Simulation summary

Experimentally, Al (Fm-3m) has a volume of 16.60 Å³/atom (diffraction). When aluminum is calculated with optB88-vdW, the V/N is 17.1 A^3/atom.

When Bi1 Hf1 Li1 O6 Ti1 (R3, #146) is calculated with LDA, the V/N is 11.8 A^3/atom.

In experiments on Ti2Pd3 (Cmcm), the volume is 15.33 Å³/atom (diffraction). When the Ti-Pd compound Ti$_{2}$Pd$_{3}$ (Cmcm, #63) is calculated with EAM (force field), the V/N is 16.3 A^3/atom.

When Br1 I1 Rb2 (P4/mmm, #123) is calculated with SevenNet-l3i5 (machine-learned potential), the V/N is 48.3 A^3/atom.

We ran SevenNet-0 (machine-learned potential) on the Ru-Ni-Al compound RuNiAl$_{2}$ (P4/mmm, #123) and found that its V/N is 13.0 A^3/atom.

We ran PET-OMat-S (machine-learned potential) on zirconium titanium germanide (ZrTiGe$_{2}$) (P$\bar{6}$m2, #187) and found that its V/N is 19.1 A^3/atom.

When K4Ag2SbBi (Amm2) is calculated with PET-MAD-S 1.6 (machine-learned potential), the V/N is 34.9 A^3/atom.

In experiments on ZrSiS (P4/nmm), the volume is 16.86 Å³/atom (diffraction). We ran PBEsol on ZrSiS (P4/nmm) and found that its V/N is 16.6 A^3/atom.

Measurements on SiO2 (C2221) find a volume of 15.08 Å³/atom (diffraction). When SiO2 (C2221) is calculated with LDA, the V/N is 14.7 A^3/atom.

When magnesium zinc indium oxide (MgZnIn$_{4}$O$_{8}$) (F$\bar{4}$3m, #216) is calculated with SevenNet-0 (machine-learned potential), the V/N is 13.3 A^3/atom.

We ran PET-OMat-S+D3(BJ) (machine-learned potential) on Mo1 S4 Se4 W3 (Pm, #6) and found that its V/N is 18.8 A^3/atom.

We ran PBEsol on In2 P1 Sb1 (P3m1, #156) and found that its V/N is 29.8 A^3/atom.

We ran PBEsol on MgPb (C2/m) and found that its V/N is 25.3 A^3/atom.

We ran PBE on Cu4 O1 S1 (P$\bar{4}$3m, #215) and found that its V/N is 16.4 A^3/atom.

When Cr3S4 (C2/m) is measured, the volume is 15.71 Å³/atom (diffraction). When chromium sulfide (Cr$_{3}$S$_{4}$) (C2/m, #12) is calculated with PBEsol (remark: not the ground state), the V/N is 14.8 A^3/atom.

When the Fe-Ni compound Fe$_{4}$Ni (C2/m, #12) is calculated with EAM (force field), the V/N is 11.3 A^3/atom.